First-principles data

Compound	Space group	System	Functional	Calculated direct band gap [eV]	expt.
B1 AgCl	-	-3% biaxial strain parallel to (110)	PBE0@PBE	5.167	unstrained AgCl (Fm-3m): smallest direct gap 5.1 eV (roughly, at an unstated temperature, from the absorption edge)
tetragonal RbPb2Cl5	I4/mcm, tetragonal	at 3 GPa	PW91	3.723	RbPb2Cl5 (monoclinic, P21/c) at ambient pressure: band gap 4.83 eV